formula & space group & system & functional & remark & result & expt. \\
\hline
Cu2FeSnS4 & Fmm2 & - & PBEsol & - & largest spin moment on one atom 2.829 μB & - \\
Pb2CaI6 & P3m1 & - & PBE+D3(BJ) & - & volume 41.0 Å³ per atom & - \\
cubic BN & - & - & r2SCAN+D3(BJ)-ATM & - & static permittivity 6.9 & static permittivity = 7.1 (zincblende) \\
cubic PbTiO3 & Pm-3m & - & HSE06 & - & calculated band gap 2.70 eV & - \\
NbZrN$_2$ & R$\bar{3}$m & - & optB86b-vdW & doubtful: it includes the strain energy of another functional's geometry & energy relative to the P4/mmm order -24.23 meV/atom & - \\
paramelaconite (Cu$_4$O$_3$) & - & +3.6% biaxial strain in the (001) plane & LDA & - & volume 11.8 Å³ per atom & unstrained Cu4O3 (I41/amd): volume = 12.09 Å³/atom (diffraction) \\
Al$_2$ScSb$_3$ & P$\bar{6}$m2 & - & r²SCAN & - & density of states within about 0.2 eV of the Fermi level 0.367 states/eV per atom & - \\
InNaO & P4/mmm & - & LDA & - & bulk modulus 66 GPa & - \\